DFT results

1. M-yttrium tantalate (C2/c): DFT (PBE) volume per atom 13 Å3/atom [lab value: YTaO4 (P2/c): volume 12.22 Å³/atom (diffraction)]
2. Zn2MnI6 (P2/c): r2SCAN+U+rVV10 volume per atom 37 Å3/atom
3. TcSrBaO4 (P4/nmm): r2SCAN+rVV10 volume per atom 15 Å3/atom
4. MnCoTe2 (Pccm): r2SCAN+rVV10 volume per atom 27 Å3/atom
5. chromium difluoride (CrF2) (P21/c): hybrid DFT (HSE06) volume per atom 13 Å3/atom [lab value: volume 12.96 Å³/atom (diffraction)]
6. MoYBa2O6 (I4/mmm): r2SCAN+U volume per atom 15 Å3/atom
7. SnS (Ama2): r2SCAN+rVV10 volume per atom 24 Å3/atom [lab value: SnS (Pnma): volume 24.19 Å³/atom (diffraction)]
8. BeCl2 (I-42d): r2SCAN+U volume per atom 21 Å3/atom [lab value: BeCl2 (Ibam): volume 22.58 Å³/atom (diffraction)]